Computed values

We ran DFT (r2SCAN) on Ba3FeGe5O14 [#1] and found that its largest spin moment on one atom is 3.660 μB.

When PtPdNi2Ge4 (platinum palladium nickel germanide) [#6] (+2.4% biaxial strain in the (001) plane, other dimensions held) is calculated with DFT (PBE), the density of states within about 0.2 eV of the Fermi level is 0.281 states/eV per atom.

We ran PET-OMat-S (machine-learned potential) on Ti2PdNiSi4 (titanium palladium nickel silicide) [#6] and found that its bulk modulus is 125 GPa.

When SnPtS4 [P2/m] (at 2 GPa) is calculated with PBE+D3(BJ), the lattice constant a is 5.055 Å, the lattice constant b is 3.624 Å, the lattice constant c is 6.240 Å, the density is 6.422 g/cm³, the mean distance to the nearest neighbour is 2.423 Å and the shortest distance from Sn to its first shell of neighbours is 2.539 Å.

We ran PBE+U on NaMnOF3 [#4] and found that its lattice constant a is 5.382 Å, its lattice constant b is 4.844 Å, its lattice constant c is 5.825 Å and its β of the conventional cell is 104.1 °.

We ran BLYP on HfZrVSe6 (hafnium zirconium vanadium selenide) [#156] (remark: doubtful: it includes the strain energy of another functional's geometry) and found that its formation energy is -0.78 eV per atom.

We ran PET-OMat-S (machine-learned potential) on the Mn-Pd-Co compound MnPdCo2 [#99] and found that its shear modulus (Hill average) is 65.44 GPa and its Young's modulus (Hill average) is 173.0 GPa.

When Pb7S4Se3 [R3m] is calculated with RPBE (remark: doubtful), the hole mass (harmonic mean over directions) is 0.177 m_e.

When cubic trisilicon tetranitride is calculated with DFT (PBE) (remark: without LO-TO splitting), the highest zone-center phonon is 936 cm⁻¹. Experiment gives Si3N4 (P63/m) a highest zone-centre phonon of 1047 cm⁻¹ (Raman).

When Ni9Cd3O16 (nickel cadmium oxide) [#5] is calculated with PBE+U, the volume is 11.2 Å³ per atom.

We ran DFT-LDA on CaAl2Ge2 (calcium aluminum germanide) [#164] (+1.6% uniaxial strain along [0001], other dimensions held) and found that its theoretical band gap is 0.00 eV.

We ran DFT (PBE) on CrVO2S2 [#65] and found that its density of states within about 0.2 eV of the Fermi level is 0.428 states/eV per atom, its spin polarisation near the Fermi level is 62.28 % and its largest spin moment on one atom is 2.529 μB.